[OFR2] C4F6 [R-3m] (remark: doubtful): mean electron effective mass = 4.94 m_e
[rVV10] ordered MoSnS₃.₅Se₀.₅ [P3m1], at 1 GPa (remark: doubtful: the average over energy may be far from the value at the Fermi level itself, and can even change the other way): density of states within about 0.4 eV of the Fermi level = 0.395 states/eV per atom
[PET-OMAD-S (machine-learned potential)] Al₃Ga₃InP₇ [R3m]: formation energy = -0.4 eV/atom
[HLE17] SiO2 [P212121], +1% biaxial strain in the (001) plane: hole mass (harmonic mean over directions) = 2.012 m_e
[HSE12s+SOC] AlTaN2O [P4mm], at 10 GPa: elastic Debye temperature = 420.2 K
[PET-MAD-S 1.6 (machine-learned potential)] HgInGa4S8 [P-42m] (remark: doubtful: it relaxed to a cell whose proportions differ from the given one's by over 8%): bulk modulus = 44 GPa
[SCAN+rVV10] AuPt₂ [Fd-3m], on the lattice of Pt2Cu: calculated band gap = 0.0 eV
[GGA-PBEsol] SnAgMn₂S₄ [I-42m]: formation energy = -0.4 eV/atom
[PET-OMat-S (machine-learned potential)] Cd₂SnSTe₂ [P-3m1]: formation energy = -0.3 eV/atom
[PET-OMat-S (machine-learned potential)] Ta2OsIr2NiZn2 [P-4m2] (remark: doubtful: it relaxed to a cell whose proportions differ from the given one's by over 8%; without LO-TO splitting): highest zone-center phonon frequency = 214 cm-1
[HSE06] ordered In₀.₇₅Ga₀.₂₅As [I4/mmm], at 0.5 GPa: calculated band gap = 0.0 eV; vs experimental value: In0.75Ga0.25As (alloy, F-43m) at ambient pressure: band gap 0.57 eV (12 K, band-to-band photoluminescence peak)
[GGA-PBEsol] MnCaAs₂ [I4/mmm], at 1.5 GPa: net magnetic moment = 0.0 μB/atom
[GGA-PBEsol] RuNi3Cu3 [I4mm]: density of states within about 0.2 eV of the Fermi level = 1.094 states/eV per atom, spin polarisation near the Fermi level = -45.03 %, largest spin moment on one atom = 0.563 μB
[GGA-PBEsol] beta-IrTi [Pm-3m]: density of states within about 0.2 eV of the Fermi level = 1.690 states/eV per atom
[PET-OMat-S (machine-learned potential)] FeAs [P6₃/mmc] (remark: not the ground state): volume = 14 Å³/atom; vs experimental value: FeAs (Pnma): volume 13.81 Å³/atom (diffraction)
[HSE06] MgCd3Zn2S6 [P3m1]: calculated band gap = 2.5 eV
[GGA-PBEsol] Zn₆CuMn [P4/mmm]: calculated band gap = 0.0 eV
[PBEsol+D3(BJ)] AlK₃F₆ [I4/m]: calculated smallest direct gap = 6.936 eV
[PET-MAD-S 1.6 (machine-learned potential)] AuPd₂V [R-3m]: formation energy = -0.1 eV/atom
[SevenNet-0 (machine-learned potential)] Nb5Mo3 [P4/mmm]: volume = 17 Å³/atom
[HSE06] MgW5Se8 [F-43m] (remark: doubtful: it includes the strain energy of another functional's geometry): formation energy = -0.1 eV/atom
[BEEF-vdW] CS2 [Cmce]: lowest optical phonon at the zone centre (negative if imaginary) = 32.00 cm⁻¹
[GGA-PBEsol] Ir2Co2PtAl5 [C2/m]: formation energy = -0.8 eV/atom
[r²SCAN] UBC [Cmcm], +2.4% biaxial strain in the (001) plane: density of states within about 0.2 eV of the Fermi level = 1.214 states/eV per atom, energy relative to the unstrained cell = 19.18 meV/atom, mean in-plane stress, positive in tension = 10.32 GPa
[PET-MAD-S 1.6 (machine-learned potential)] Te [Pm-3m]: shear modulus (Hill average) = 8.96 GPa, Young's modulus (Hill average) = 25.29 GPa, Poisson's ratio (Hill average) = 0.412; vs experimental value: Te (P3121): Young's modulus 39.23 GPa (298 K); Te (hexagonal, P3121): Poisson's ratio 0.33; Te (trigonal, P3121): shear modulus 16 GPa
[HSE06] Ta2O5 [C2/m], -2.25% biaxial strain in the (010) plane, other dimensions held: mean distance to the nearest neighbour = 1.862 Å, shortest distance from Ta to its first shell of neighbours = 1.848 Å, longest distance from Ta to its first shell of neighbours = 2.038 Å
[r²SCAN] Zn₃Mg₃S₂Se₄ [Cm]: mean electron effective mass = 0.19 m_e
[LDA] CaF₂ [Fm-3m], +3% biaxial strain in the (110) plane, other dimensions held: hole mass (harmonic mean over directions) = 1.900 m_e, energy relative to the unstrained cell = 15.12 meV/atom, mean in-plane stress, positive in tension = 5.830 GPa
[GGA-PBE] Ga₂Cr₃Y [P6/mmm]: largest spin moment on one atom = 2.500 μB
[GGA-PBEsol] AlGaInSb₃ [P1], Cm order: volume = 27 Å³/atom
[GGA-PBEsol] Lu3CuGeS7 [P63], at 2.5 GPa: volume = 18 Å³/atom
[HSEsol] cubic antiperovskite Sr₃SiO [Pm-3m]: calculated smallest direct gap = 0.209 eV; vs experimental value: Sr3SiO (Pnma): optical gap 0.84 eV (from a Tauc plot for a direct gap, at room temperature, by diffuse reflectance, on a pressed powder)